- H1 O1 Se1 Y1 [P2₁/m], -4.5% biaxial strain in the (001) plane: hybrid DFT (HSE06) volume 15.9 Å³ per atom
- C1 Nb3 [Immm]: r2SCAN+rVV10 volume 15.4 Å³ per atom
- HgGa4As4Te [R3m]: hybrid DFT (HSE06) volume 25.0 Å³ per atom
- Ag1 La2 Si1 [Fm3̄m]: r2SCAN+D3(BJ) volume 26.1 Å³ per atom
- cristobalite-type BAsO₄, +1.2% biaxial strain in the (110) plane: hybrid DFT (HSE06) volume 11.9 Å³ per atom [lab value: unstrained BAsO4 (I-4): volume 11.26 Å³/atom (diffraction)]
- Mg1 Se2 Te2 Zn3 [C2]: DFT-PBEsol volume 26.1 Å³ per atom
- Hf1 Nb5 [Cmmm], at 7.5 GPa: HISS volume 17.9 Å³ per atom
- 3R-MoSe₂: rev-vdW-DF2 volume 20.5 Å³ per atom
- Ni1 O2 Pd1 [R3̄m]: r2SCAN-L volume 10.8 Å³ per atom
- Se5 Zr1 [Cmcm], -0.8% uniaxial strain along [001]: r2SCAN+D3(BJ) volume 26.1 Å³ per atom
- Sr2CaSnSe4 [P2/m]: PET-MAD-S 1.6 (machine-learned potential) volume 28.8 Å³ per atom
- Au2SnSb [R-3m]: DFT (r2SCAN) volume 23.1 Å³ per atom
- Ba2 Bi1 Nb1 O6 [R3̄]: r2SCAN+D3(BJ)-ATM volume 15.7 Å³ per atom
- Ga4 In1 Mg1 S8 [F4̄3m]: DFT (r2SCAN) volume 20.1 Å³ per atom
- Al2 In4 P3 Sb3 [P3m1], -0.8% uniaxial strain along [11-20]: DFT-PBEsol volume 28.0 Å³ per atom
- Co1 N1 [F4̄3m], -4.5% uniaxial strain along [110]: DFT (LDA) volume 8.9 Å³ per atom